r2SCAN meta-GGA gives W2V2S5Te3 (Cm) (remark: doubtful) a density of states within about 0.4 eV of the Fermi level of 0.433 states/eV per atom.
DFT (PBEsol) predicts that EuFe2As2 (I4/mmm) has a density of states within about 0.4 eV of the Fermi level of 1.470 states/eV per atom, a spin polarisation near the Fermi level of 56.62 % and a largest spin moment on one atom of 6.657 μB. Measurements on it find an ordered moment of 6.8 μB (for Eu, in the orthorhombic phase that it takes on cooling).
PBE+D3(BJ) predicts that arsenic on the sulfur site (As_S) (next to 3 Ta) in MoTaS4 (P-6m2) (1 in every 16 substituted) has a density of states within about 0.4 eV of the Fermi level of 0.367 states/eV per atom.
WC gives N substituting for C in Ta2GaC MAX phase (P63/mmc) (1 in 8) a density of states within about 0.4 eV of the Fermi level of 0.359 states/eV per atom.
r2SCAN meta-GGA predicts that lead on the arsenic site (Pb_As) in NaSn2As2 (R-3m) (1 in every 14 substituted) has a density of states within about 0.4 eV of the Fermi level of 0.234 states/eV per atom.
DFT (PBE) gives a neutral aluminum vacancy defect (Vac_Al) in MgAu2Al (P6_3/mmc) (cell size N_atoms = 32) a density of states within about 0.4 eV of the Fermi level of 0.260 states/eV per atom.
DFT (PBEsol) predicts that HfWN2 (P-6m2) has a density of states within about 0.4 eV of the Fermi level of 0.301 states/eV per atom.
r2SCAN meta-GGA gives Fe2Co3Cu3 (P4mm) a density of states within about 0.4 eV of the Fermi level of 0.661 states/eV per atom, a spin polarisation near the Fermi level of -61.63 % and a largest spin moment on one atom of 2.951 μB.